Computed values

PBEsol run on AuMnP (space group P-62m) finished: crystal density = 10.34 g/cm^3, average nearest-neighbour interatomic distance = 2.403 angstrom, lattice constant a = 6.742 angstrom, c = 3.460 angstrom, mean distance between the gold site and the 4 closest atoms = 2.514 angstrom
r2SCAN run on Pd2GeSi (space group P21/m), (010) plane strained biaxially by +1.5% finished: density of electronic states g(E) within roughly 0.2 eV on either side of the Fermi level = 0.258 states/eV per atom
LDA run on InAlO3 (space group Pm-3m) finished: incompressibility = 208 GPa
PET-OMAD-S+D3(BJ) (machine-learned potential) run on FeOCl-type titanium nitride bromide, (001) plane strained biaxially by -0.75% finished: energy relative to the unstrained structure = 1.379 meV atom⁻¹, mean in-plane stress (negative in compression) = -1.748 GPa
MS2 run on 3C-SiC (space group F-43m), +2% biaxial strain in the (001) plane, other dimensions held finished: energy relative to the unstrained structure = 12.95 meV atom⁻¹, mean in-plane stress (negative in compression) = 10.21 GPa
LDA run on Cd2Cl3Br (space group P3m1) finished: incompressibility = 30 GPa
PW91 run on cobalt (Co) (space group Fm-3m) finished: magnetic moment per atom = 1.64 μ_B/atom; vs experiment: saturation moment per atom 1.7 μB (fcc, approximate value)
r2SCAN run on Pb2CGe (space group P-4m2) finished: incompressibility = 58 GPa
GLLB-SC run on TaVO5 (space group P2/m), pressure: 10 GPa finished: calculated minimum direct band gap = 1.973 eV
PBEsol run on ScInN2 (space group R-3m), (0001) plane strained biaxially by +3.6% finished: out-of-plane strain normal to (0001) = -2.027 %
rev-vdW-DF2 run on H2FeO2 (space group P-3m1) (remark: without LO-TO splitting) finished: highest phonon wavenumber at q = 0 (without LO–TO splitting) = 3599 1/cm; vs experiment: highest zone-centre phonon 3624 cm⁻¹ (powder, 295 K, infrared absorption)
RPBE run on ZrSi2O6 (space group C2), +1% strain applied along the [100] axis finished: energy relative to the unstrained structure = 0.346 meV atom⁻¹, σ_uniaxial (tensile > 0) = 0.661 GPa
rigid-ion Morse (force field) run on cubic BaSnO3 (space group Pm-3m), +1% biaxial strain in the (111) plane finished: energy relative to the unstrained structure = 2.717 meV atom⁻¹, mean in-plane stress (negative in compression) = 3.054 GPa
PBE run on B1 gallium(III) nitride finished: volume per atom = 9.7 Å^3/atom; vs experiment: GaN (P63mc): volume 11.52 Å³/atom (diffraction)
r2SCAN run on RuNiCu3 (space group I4mm), (110) plane strained biaxially by -1.6% finished: density of electronic states g(E) within roughly 0.2 eV on either side of the Fermi level = 0.944 states/eV per atom, energy relative to the unstrained structure = 4.387 meV atom⁻¹, mean in-plane stress (negative in compression) = -3.638 GPa
r2SCAN run on Cr2Re2O9 (space group Fdd2) finished: magnetic moment per atom = 0.00 μ_B/atom
PET-OMat-S (machine-learned potential) run on cubic magnesium silicide (remark: without LO-TO splitting) finished: highest phonon wavenumber at q = 0 (without LO–TO splitting) = 276 1/cm; vs experiment: highest zone-centre phonon 266.9 cm⁻¹ (300 K, infrared-active TO mode)
r²SCAN+rVV10 run on TiSnS2Se2 (space group P-6m2), pressure: 6 GPa finished: N(E_F) = 0.296 states/eV per atom
rev-vdW-DF2 run on germania (GeO2) (space group P6422) finished: volume per atom = 16.7 Å^3/atom; vs experiment: GeO2 (P42/mnm): volume 9.23 Å³/atom (diffraction)
AM05 run on SnSi3 (space group P-4m2), on the lattice of GeSi3 (remark: doubtful) finished: density of electronic states g(E) within roughly 0.2 eV on either side of the Fermi level = 0.029 states/eV per atom
PBEsol run on Ru3Co (space group R-3m) finished: crystal density = 11.82 g/cm^3, average nearest-neighbour interatomic distance = 2.580 angstrom, lattice constant a = 2.634 angstrom, c = 25.40 angstrom, mean distance between the cobalt site and the 12 closest atoms = 2.598 angstrom
r2SCAN run on Hg2SeTe (space group R3m) finished: volume per atom = 32.5 Å^3/atom
LDA run on rhombohedral potassium niobium oxide (space group R3m), (0001) plane strained biaxially by +0.8% finished: lowest zone-centre optic mode frequency (negative when imaginary) = 122.7 1/cm
PW91 run on GeSi3O8 (space group P2/m), on the lattice of SnSi3O8 finished: calculated minimum direct band gap = 2.535 eV
LDA run on Pb3Si7 (space group I-4m2) finished: calculated VBM–CBM gap = 0.00 eV
PBE run on Cs2Ba2Cl3Br3 (space group P-4m2), on the lattice of Cs2Pb2Cl3Br3 finished: calculated minimum direct band gap = 4.262 eV
r2SCAN run on BSbO4 (space group I41/amd) finished: volume per atom = 9.0 Å^3/atom
MACE-MPA-0+D3(BJ) (machine-learned potential) run on Ta3VO10 (space group Pm) finished: lowest zone-centre optic mode frequency (negative when imaginary) = -101.4 1/cm
PBE run on Mg4SiGe (space group P4/mmm) (remark: doubtful: the gap is so narrow that the bands may be crossed or inverted) finished: calculated VBM–CBM gap = 0.07 eV
PBEsol run on Pb6SSe3Te2 (space group Pm) (remark: doubtful) finished: hole effective mass (harmonic mean over directions) = 0.100 m₀
PBEsol run on SnGeSi2O8 (space group C2), -1.6% strain applied along the [100] axis finished: average electron effective mass = 0.60 m₀
PBE run on Sn2GeSi5 (space group Cmm2) finished: lattice constant a = 8.150 angstrom, cell length b = 8.176 angstrom, c = 5.829 angstrom, crystal density = 3.852 g/cm^3, average nearest-neighbour interatomic distance = 2.463 angstrom